Calculated properties

compound & space group & case & functional & result & lab value \\
\hline
Ti-Mo-Pd compound Ti3MoPd2 & #164 & - & BEEF-vdW & density of states within about 0.4 eV of the Fermi level 1.022 states/eV per atom & - \\
strontium aluminum oxide Sr3Al2O6 & #139 & - & HSE & computed band gap 3.6 eV & Sr3Al2O6 (Pa-3): band gap = 6.3 eV \\
rock salt SeY & - & under 4.5 GPa pressure & GGA-PBEsol & volume 22 Å³/atom & SeY (Fm-3m) at ambient pressure: volume = 23.19 Å³/atom (diffraction) \\
Co-Fe compound Co3Fe & #59 & - & GGA-PBEsol & density 9.120 g/cm³; mean distance to the nearest neighbour 2.443 Å; lattice constant a 4.033 Å; lattice constant b 4.905 Å; lattice constant c 4.283 Å; mean distance from the Fe site to its 12 nearest neighbours 2.468 Å & - \\
Cd4Cu2OS5 & #12 & under 7.5 GPa pressure & HSE & computed band gap 0.0 eV & - \\
AgAl2Cu3Ga2Te8 & #5 & biaxially strained by -0.8% in the (001) plane & PBEsol0 & computed smallest direct gap 1.604 eV & - \\
Ir-Cu-Al compound Ir3CuAl4 & #47 & - & GGA-PBEsol & volume 13 Å³/atom & - \\
calcium zirconium oxide Ca4Zr3O10 & #139 & at the lattice parameters of Sr4Zr3O10 & HSE & computed band gap 4.7 eV & - \\
Mo-Ru-Ni compound Mo5Ru3Ni2 & #8 & under 7.5 GPa pressure & r²SCAN & lattice constant a 9.916 Å; lattice constant b 2.680 Å; lattice constant c 10.28 Å; density 10.97 g/cm³; mean distance to the nearest neighbour 2.566 Å; shortest distance from Ni to its first shell of neighbours 2.497 Å & - \\
Sc5AgSe8 & I-4 & - & vdW-DF2 & computed band gap 0.7 eV & - \\
Mn2Co3NiAu2N & Fmm2 & - & r²SCAN & volume 12 Å³/atom & - \\
MgTe & P-3m1 & - & HSE06+D3 & computed band gap 2.8 eV & MgTe (zincblende, F-43m): band gap = 3.4 eV (direct, low temperature) \\
chromium aluminum silicide Cr5AlSi4 & #123 & - & GGA-PBEsol & net magnetic moment 0.6 μB/atom & - \\
Cd5BeS3Se3 & P3m1 & - & r2SCAN+D3(BJ) & volume 25 Å³/atom & - \\
L12-ordered CoPt3 & - & - & AM05 & volume 14 Å³/atom & volume = 14.06 Å³/atom (diffraction) \\
SrCaCu2O4 & I4/mmm & - & HSE & computed band gap 0.0 eV & - \\